Computed values

When the (111) surface of ceria (CeO2) in Fm-3m (9.3 Å film) is calculated with r²SCAN+SOC, the ionization potential is 6.54 eV. In the lab, CeO2 (Fm-3m) shows an ionisation energy of 7.55 eV (film, (111) face, photoelectron spectroscopy).
When the neutral aluminum vacancy (site 6 of 6) in Al6N3P2As in Pm, No. 6 (24 atoms/cell) is calculated with DFT (PBEsol), the density of states within about 0.4 eV of the Fermi level is 0.186 states/eV per atom.
When NbWS2Te2 in Cm, No. 8 is calculated with HSE06+D3(BJ), the calculated band gap is 0.00 eV.
When the (100) facet of barium indium phosphide (BaInP) in P4/nmm, No. 129 (11.3 Å thick) is calculated with GAM (remark: doubtful: it includes the strain energy of another functional's geometry), the surface energy is 0.55 J/m².
We ran r2SCAN meta-GGA on vanadium on the molybdenum site (site 2 of 2) in potassium molybdenum arsenide (K2Mo3As3) in P-6m2, No. 187 (1 in every 12 substituted) and found that its lattice constant a is 10.21 Å, its lattice constant c is 4.433 Å, its mean distance from the doped site to its 10 nearest neighbours is 2.707 Å and its change in volume per atom is -0.032 %.
When the (100) facet of magnesium gold bismuth telluride (MgAuBiTe3) in P2_1/m, No. 11 (8.4 Å thick) is calculated with HSE06 hybrid DFT (remark: doubtful: the smearing may have much effect on the result), the calculated band gap is 0.00 eV.
When Y2S2Se in Immm is calculated with HSE06 hybrid DFT, the calculated widest gap near the Fermi level is 2.747 eV and the calculated gap between filled and empty levels is 2.747 eV.
We ran r²SCAN+SOC on neutral yttrium on the lanthanum site (site 5 of 5) in intermetallic La12Y3Sc in P4/mmm, No. 123 (32 atoms/cell) and found that its density of states within about 0.4 eV of the Fermi level is 1.439 states/eV per atom.
When the (100) facet of nickel hafnium germanide (Ni2HfGe2) in I4/mmm, No. 139 (5.7 Å thick) is calculated with HISS, the calculated band gap is 0.00 eV.
We ran r²SCAN+SOC on sulfur on the phosphorus site (next to 3 Pd) in lanthanum platinum palladium phosphide (La2PtPdP2) in P-6m2, No. 187 (1 in every 8 substituted) and found that its density of states within about 0.4 eV of the Fermi level is 0.417 states/eV per atom.
When the neutral chlorine vacancy (site 1 of 3) in HMnCl3 in P-1, No. 2 (30-atom cell, μi = μi(pure element)) is calculated with MACE-MPA-0 (machine-learned potential) (remark: not the ground state; doubtful: it includes the strain energy of another functional's geometry), the formation energy is 1.97 eV.
We ran r2SCAN meta-GGA on the (001) facet of sodium iridium oxide (Na2IrO4) in C2/m, No. 12 (10.4 Å thick) and found that its surface energy is 0.43 J/m².